DFT results

We ran DFT (PBE) on a 2D sheet of ordered Sn0.5Ge0.5Se (remark: without LO-TO splitting) and found that its maximum zone-center phonon frequency (no LO-TO splitting) is 215 cm⁻¹.
When tetragonal calcium zirconium lead oxide Ca2ZrPbO6 [P4/mmm] is calculated with DFT (PBE) (remark: without LO-TO splitting), the maximum zone-center phonon frequency (no LO-TO splitting) is 783 cm⁻¹.
When monoclinic ordered H2Mg0.5Zn0.5O2 [C2/m] is calculated with PBE+D3(BJ) (remark: without LO-TO splitting), the maximum zone-center phonon frequency (no LO-TO splitting) is 3707 cm⁻¹.
We ran vdW-DF-cx on 1T-platinum(IV) selenide [P-3m1] (at 1 GPa) (remark: without LO-TO splitting) and found that its maximum zone-center phonon frequency (no LO-TO splitting) is 223 cm⁻¹.
When a 2D sheet of indium(II) selenide (+1% biaxial strain in its plane) is calculated with r2SCAN meta-GGA (remark: without LO-TO splitting), the maximum zone-center phonon frequency (no LO-TO splitting) is 226 cm⁻¹.
We ran PET-OMAD-S+D3(BJ) (machine-learned potential) on wurtzite GaSb [P63mc] (remark: without LO-TO splitting) and found that its maximum zone-center phonon frequency (no LO-TO splitting) is 225 cm⁻¹. In experiments on GaSb (F-43m), the highest zone-centre phonon is 226 cm⁻¹ (by Raman scattering, on a bulk sample).
When tetragonal Au-Zn compound AuZn2 [I4/mmm] (+2.25% uniaxial strain along [110]) is calculated with DFT (PBEsol) (remark: without LO-TO splitting), the maximum zone-center phonon frequency (no LO-TO splitting) is 180 cm⁻¹.
We ran SevenNet-0 (machine-learned potential) on CuGaTi2O6 [R3] (remark: without LO-TO splitting) and found that its maximum zone-center phonon frequency (no LO-TO splitting) is 645 cm⁻¹.
We ran DFT-LDA on trigonal Sn3S5Se [P3m1] (remark: without LO-TO splitting) and found that its maximum zone-center phonon frequency (no LO-TO splitting) is 348 cm⁻¹.
We ran DFT (PBEsol) on ZrSiO4 [F-43m] (on the lattice of TiSiO4) (remark: without LO-TO splitting) and found that its maximum zone-center phonon frequency (no LO-TO splitting) is 1256 cm⁻¹. As measured, unstrained ZrSiO4 (zircon, tetragonal, I41/amd) has a highest zone-centre phonon of 1008 cm⁻¹ (Raman spectroscopy).
When orthorhombic lutetium bismuth nitride LuBi2N3 [Immm] is calculated with MACE-MPA-0 (machine-learned potential) (remark: without LO-TO splitting), the maximum zone-center phonon frequency (no LO-TO splitting) is 416 cm⁻¹.
When indium mononitride (-0.75% biaxial strain in the (10-10) plane) is calculated with DFT (PBE) (remark: without LO-TO splitting), the maximum zone-center phonon frequency (no LO-TO splitting) is 551 cm⁻¹. When InN (F-43m) is measured, the highest zone-centre phonon is 457 cm⁻¹ (film, Raman scattering).
We ran MACE-MPA-0 (machine-learned potential) on monoclinic Al5GaPAs5 [Cm] (remark: without LO-TO splitting) and found that its maximum zone-center phonon frequency (no LO-TO splitting) is 389 cm⁻¹.
When In2Al2Sb3As [R3m] (on the lattice of Ga2Al2Sb3As) is calculated with DFT (PBE) (remark: without LO-TO splitting), the maximum zone-center phonon frequency (no LO-TO splitting) is 373 cm⁻¹.
When tetragonal Sr-Mg-Tl compound SrMg2Tl [P4/mmm] is calculated with PET-MAD-S 1.6 (machine-learned potential) (remark: doubtful: it relaxed to a cell whose proportions differ from the given one's by over 8%; without LO-TO splitting), the maximum zone-center phonon frequency (no LO-TO splitting) is 198 cm⁻¹.
We ran PET-OMat-S (machine-learned potential) on tetragonal GeCuTe2 [P4/mmm] (remark: without LO-TO splitting) and found that its maximum zone-center phonon frequency (no LO-TO splitting) is 100 cm⁻¹.
We ran DFT (PBEsol) on tetragonal calcium zinc nitride Ca2ZnN2 [I4/mmm] (+0.8% biaxial strain in the (001) plane) (remark: without LO-TO splitting) and found that its maximum zone-center phonon frequency (no LO-TO splitting) is 683 cm⁻¹.
We ran DFT (PBE) on trigonal ordered AlAs0.5Sb0.5 [P3m1] (+1.5% uniaxial strain along [1-100]) (remark: without LO-TO splitting) and found that its maximum zone-center phonon frequency (no LO-TO splitting) is 342 cm⁻¹.
When monoclinic ordered Sn0.5GeSi1.5N4 [Pm] (-1% uniaxial strain along [001]) is calculated with DFT (PBE) (remark: without LO-TO splitting), the maximum zone-center phonon frequency (no LO-TO splitting) is 1014 cm⁻¹.
We ran PET-OMat-S (machine-learned potential) on monoclinic CuVBr2F [P2/m] (remark: without LO-TO splitting) and found that its maximum zone-center phonon frequency (no LO-TO splitting) is 511 cm⁻¹.
When monoclinic hafnium tungsten oxide HfWO5 [C2] is calculated with MACE-MPA-0 (machine-learned potential) (remark: without LO-TO splitting), the maximum zone-center phonon frequency (no LO-TO splitting) is 922 cm⁻¹.
When cubic ordered HgTe0.75Se0.25 [P-43m] (on the lattice of Cd4Te3Se) is calculated with PET-OMat-S+D3(BJ) (machine-learned potential) (remark: without LO-TO splitting), the maximum zone-center phonon frequency (no LO-TO splitting) is 154 cm⁻¹.
When a 2D sheet of MgB2H8 is calculated with DFT-LDA (remark: without LO-TO splitting), the maximum zone-center phonon frequency (no LO-TO splitting) is 2556 cm⁻¹.
When TaNbC [P3m1] is calculated with PET-OMat-S (machine-learned potential) (remark: without LO-TO splitting), the maximum zone-center phonon frequency (no LO-TO splitting) is 627 cm⁻¹.